Calculated properties

[DFT (PBE)] NaLiS [P63/mmc]: elastic constant C33 = 32.58 GPa, elastic constant C44 = 22.41 GPa, Voigt-Reuss-Hill Poisson ratio ν_VRH = 0.224, aggregate compressional wave velocity V_P = 5.683 km/s, transverse wave speed c_T in a polycrystalline solid = 3.391 km/s, elastic Debye temperature θ_D = 426.0 K
[DFT (PBEsol)] wurtzite aluminum antimonide [P63mc]: elastic constant C33 = 111.3 GPa, elastic constant C44 = 22.91 GPa
[DFT (PBEsol)] ScAlN2 [R-3m]: elastic constant C33 = 510.9 GPa, elastic constant C44 = 143.9 GPa, Voigt-Reuss-Hill Poisson ratio ν_VRH = 0.220, aggregate compressional wave velocity V_P = 10.25 km/s, transverse wave speed c_T in a polycrystalline solid = 6.137 km/s, elastic Debye temperature θ_D = 946.0 K
[DFT (PBEsol)] AlYN2 [P3m1]: elastic constant C33 = 202.1 GPa, elastic constant C44 = 29.38 GPa, m_h* (harmonic average over directions) = 1.716 m₀
[PBE+D3(BJ)] cinnabar-type mercury selenide: elastic constant C33 = 56.07 GPa, elastic constant C44 = 19.25 GPa, Voigt-Reuss-Hill Poisson ratio ν_VRH = 0.287 [experiment: HgSe (F-43m): Poisson's ratio 0.361 (isotropic average of measured elastic constants)]
[DFT (PBE)] TaLi2SbO6 [P4/m]: elastic constant C33 = 445.5 GPa, elastic constant C44 = 71.04 GPa, Voigt-Reuss-Hill Poisson ratio ν_VRH = 0.233, aggregate compressional wave velocity V_P = 6.908 km/s, transverse wave speed c_T in a polycrystalline solid = 4.078 km/s, elastic Debye temperature θ_D = 595.3 K
[DFT (r2SCAN)] SnSi7 [I-42m], on the lattice of GeSi7: elastic constant C33 = 174.1 GPa, elastic constant C44 = 76.09 GPa, Voigt-Reuss-Hill Poisson ratio ν_VRH = 0.266, aggregate compressional wave velocity V_P = 7.815 km/s, transverse wave speed c_T in a polycrystalline solid = 4.416 km/s, elastic Debye temperature θ_D = 534.9 K
[DFT (PBE)] ScAlO3 [R32]: elastic constant C33 = 310.4 GPa, elastic constant C44 = 94.42 GPa, Voigt-Reuss-Hill Poisson ratio ν_VRH = 0.283, aggregate compressional wave velocity V_P = 9.269 km/s, transverse wave speed c_T in a polycrystalline solid = 5.095 km/s, elastic Debye temperature θ_D = 776.9 K [experiment: ScAlO3 (Pnma): transverse speed of sound 4.86 km/s (polycrystal, bulk density 4.15 g/cm3); ScAlO3 (perovskite, Pnma): longitudinal speed of sound 10.08 km/s (isotropic aggregate)]
[DFT (PBEsol)] AlGaSc2O6 [R3]: elastic constant C33 = 302.0 GPa, elastic constant C44 = 89.74 GPa, Voigt-Reuss-Hill Poisson ratio ν_VRH = 0.300, aggregate compressional wave velocity V_P = 8.546 km/s, transverse wave speed c_T in a polycrystalline solid = 4.569 km/s, elastic Debye temperature θ_D = 697.0 K
[DFT (PBEsol)] wurtzite aluminum arsenide [P63mc]: elastic constant C33 = 146.8 GPa, elastic constant C44 = 31.01 GPa, Voigt-Reuss-Hill Poisson ratio ν_VRH = 0.276, empirical-model Hv = 5.740 GPa, aggregate compressional wave velocity V_P = 5.772 km/s, transverse wave speed c_T in a polycrystalline solid = 3.209 km/s [experiment: AlAs (F-43m): Knoop hardness 5 GPa, longitudinal speed of sound 5.7 km/s (approximate, derived from GaAs/AlAs superlattice line frequencies with elastic model, along growth axis, Raman folded acoustic phonons); AlAs (zincblende, F-43m): Poisson's ratio 0.3]
[PBE+D3(BJ)] PtTe2 [P-3m1]: elastic constant C33 = 81.09 GPa, elastic constant C44 = 47.83 GPa
[DFT-LDA] zinc chloride [R-3m]: elastic constant C33 = 26.46 GPa, elastic constant C44 = 5.85 GPa, Voigt-Reuss-Hill Poisson ratio ν_VRH = 0.289